Computed values

r2SCAN+rVV10 gives BiMnS2Br (space group C2/m) an energy of formation of -0.85 eV per atom.
HSE06 predicts that SrTi(BO$_{3}$)$_{2}$ (space group R$\bar{3}$, #148) has a calculated least direct gap of 4.96 eV.
GGA-PBE predicts that Li$_{5}$Pd (space group P6$_{3}$/mmc, #194) has a volume of 17.1 Å³ per atom.
Experiment gives ZnV2O6 (C2) a volume of 11.07 Å³/atom (diffraction). r2SCAN+U gives brannerite-type zinc metavanadate a volume of 11.1 Å³ per atom.
PBEsol+DMFT at 600 K with no U on the anions predicts that MnSi(BO3)2 (space group R-3) (double counting: following, kelvin: 600) has a magnetic ions' share of the states at the poorer edge of the gap by DMFT, taken as 0 if there is no gap or a wide band sets it of 13 %.
r2SCAN+rVV10 gives Ba$_{2}$AgO$_{2}$Cl (space group R$\bar{3}$m, #166) a volume of 25.6 Å³ per atom.
r²SCAN gives ScPdSn (space group P$\bar{6}$2m, #189) a density of 7.70 g/cm³, an energy above competing phases of -47 meV/atom, a cohesive energy of 4.67 eV/atom and a states at Fermi level of 0.28 per eV per atom.
r²SCAN gives Co$_{2}$Ta$_{9}$S$_{6}$ (space group P$\bar{6}$2m, #189) a largest atomic moment of 0.96 μB, a magnetisation of 0.00 T, a size of the spin polarisation at Fermi level of 0.0 % and a lead of parallel spins over the best other order of -68 meV per magnetic atom.
Experiment gives SnO (P4/nmm) a smallest direct gap of 2.27 eV. r2SCAN+rVV10 predicts that tin monoxide (space group Pbca, #61) has a calculated least direct gap of 1.23 eV.
r2SCAN+rVV10 predicts that K3GdF6 (space group P21/c) (remark: the magnetic order is undecided) has a largest atomic moment of 6.83 μB, a magnetisation of 0.44 T and a lead of parallel spins over the best other order of 0.0 meV per magnetic atom.
r2SCAN+U predicts that CsMnVO$_{4}$ (space group F$\bar{4}$3m, #216) has a calculated least direct gap of 3.10 eV.
HSE06 predicts that LaHfTaO$_{6}$ (space group Cm, #8) has a calculated least direct gap of 5.18 eV, a density of 8.57 g/cm³ and an energy above competing phases of 145 meV/atom.
r²SCAN gives HoMgGa (space group P-62m) (remark: 4f moments left out) a net moment of 0.00 μB per atom.
r²SCAN gives LuBN$_{2}$ (space group I$\bar{4}$2d, #122) a density of 9.55 g/cm³, an energy above competing phases of 538 meV/atom and a cohesive energy of 6.21 eV/atom.
r2SCAN0 gives LiBeCl$_{3}$ (space group C2/m, #12) a calculated band gap of 8.76 eV.
r²SCAN gives InOsO4 (space group P21212) a net moment of 0.00 μB per atom.
HSE06 predicts that RbCrSe (space group P4/nmm) has a calculated band gap of 0.30 eV.
r²SCAN gives Cs$_{3}$Au$_{2}$N$_{3}$ (space group C2/m, #12) a density of 5.78 g/cm³, an energy above competing phases of 12 meV/atom and a cohesive energy of 3.17 eV/atom.
r²SCAN gives FrIO$_{4}$ (space group I4$_{1}$/a, #88) a net moment of 0.00 μB per atom.
r²SCAN predicts that layered perovskite Sr$_{2}$MoO$_{4}$ has a net moment of 0.00 μB per atom.
r²SCAN gives Li2UF7 (space group R3m) an energy of formation of -3.48 eV per atom.
r2SCAN+rVV10 predicts that Bi$_{2}$SeS$_{2}$ (space group Pnma, #62) has an energy of formation of -0.45 eV per atom.
r²SCAN predicts that Na$_{3}$GaSiO$_{5}$ (space group Pna2$_{1}$, #33) has a calculated least direct gap of 3.65 eV.
rev-vdW-DF2 gives K$_{2}$MgZnSb$_{2}$ (space group P$\bar{4}$m2, #115) a net moment of 0.00 μB per atom.